Simulation summary

When the (10-10) surface of hcp Sn [P63/mmc] (11.7 Å film) is calculated with DFT (PBEsol), the nearest-neighbor distance averaged over all atoms is 3.241 Å, the slab thickness d between the centres of the outermost atoms is 9.384 Å and the shortest interatomic distance is 3.221 Å. When Al5 Fe6 Mn1 [Cmmm] is calculated with SevenNet-l3i5 (machine-learned potential), the min. optical phonon freq. at Γ (imag. as negative) is 87.12 1/cm. When a (11-20)-oriented surface of molybdenum monoarsenide [P-6m2] (5.0 Å thin film) is calculated with HSE06 hybrid DFT (remark: doubtful: it includes the strain energy of another functional's geometry), the E_surf is 1.63 J m-2. When V3SbRh12 [Im-3m] is calculated with PET-OMAD-S (machine-learned potential), the compression modulus is 248 GPa. We ran DFT (PBEsol) on a cadmium substitutional on gallium in Co5 Ga1 Ni2 [Amm2] (1 of 4 replaced) and found that its substitution energy E_sub is 2.05 eV. We ran MACE-MPA-0 (machine-learned potential) on a (10-11)-oriented surface of Ni1 Rh4 [R-3m] (9.2 Å thin film) and found that its E_surf is 2.26 J m-2. When a (110)-oriented surface of wurtzite-stannite Li₂CdGeS₄ (10.2 Å thin film) is calculated with HSEsol, the computed bandgap is 3.65 eV. In the lab, bulk Li2CdGeS4 (Pmn21) shows a band gap of 3.1 eV (powder, diffuse reflectance). When a (001) film of Ti4CSb2 (about 14 Å thick (on the ordered crystal's own axes), with Sc for the outermost Ti) is calculated with HSE06 hybrid DFT, the work function φ is 3.17 eV.